## GePbSi (Imma)
DFT-PBE results
density of states within about 0.2 eV of the Fermi level: 0.331 states/eV per atom

## B2 nitinol
DFT-PBEsol results
density of states within about 0.2 eV of the Fermi level: 1.367 states/eV per atom
mean Fermi velocity: 3.460 10⁵ m/s

## AgMo (P6̄m2)
PBEsol+SOC results
density of states within about 0.2 eV of the Fermi level: 0.730 states/eV per atom
mean Fermi velocity: 5.938 10⁵ m/s

## face-centered cubic hafnium
DFT-PBEsol results
density of states within about 0.2 eV of the Fermi level: 1.425 states/eV per atom
mean Fermi velocity: 4.768 10⁵ m/s
shear modulus (Hill average): 48.12 GPa
Young's modulus (Hill average): 125.7 GPa
elastic constant C11: 146.4 GPa
elastic constant C12: 89.26 GPa
measured: Hf (P63/mmc): shear modulus 56 GPa (293 K); Hf (hcp, P63/mmc): Young's modulus 141 GPa

## W6RhPt (P4/mmm)
DFT-PBE results
density of states within about 0.2 eV of the Fermi level: 0.889 states/eV per atom

## FeMnPt₆ (P4/mmm)
DFT-PBEsol results
density of states within about 0.2 eV of the Fermi level: 0.827 states/eV per atom
spin polarisation near the Fermi level: 1.14 %
largest spin moment on one atom: 3.741 μB

## LaRu₃Si₂ (P6/mmm), (0001) biaxial strain, ε = +4.5%
DFT-PBEsol results
remark: doubtful
density of states within about 0.2 eV of the Fermi level: 0.544 states/eV per atom
energy relative to the unstrained cell: 13.38 meV/atom
mean in-plane stress, positive in tension: 1.236 GPa

## Pt₂Se₆V (C2/m)
DFT (LDA) results
density of states within about 0.2 eV of the Fermi level: 0.524 states/eV per atom
spin polarisation near the Fermi level: 70.93 %
largest spin moment on one atom: 1.288 μB

## β-brass (CuZn)
DFT-PBE results
density of states within about 0.2 eV of the Fermi level: 0.244 states/eV per atom
mean Fermi velocity: 12.90 10⁵ m/s
Drude plasma energy (mean over directions): 9.747 eV
resistivity times mean free path, ρλ (mean over directions): 7.045 10⁻¹⁶ Ω m²

## FeNi (P4mm), (001) biaxial strain, ε = -1%
DFT-PBEsol results
density of states within about 0.2 eV of the Fermi level: 0.754 states/eV per atom
spin polarisation near the Fermi level: -45.75 %
largest spin moment on one atom: 2.667 μB
measured: unstrained FeNi (alloy, Fm-3m): ordered moment 2.6 μB (for Fe, neutron diffuse scattering)

## C15 Ir₂Y (Fd3̄m)
DFT-PBEsol results
density of states within about 0.2 eV of the Fermi level: 0.592 states/eV per atom

## AlCu (P3m1), in the AgAl lattice
optB86b-vdW results
density of states within about 0.2 eV of the Fermi level: 0.368 states/eV per atom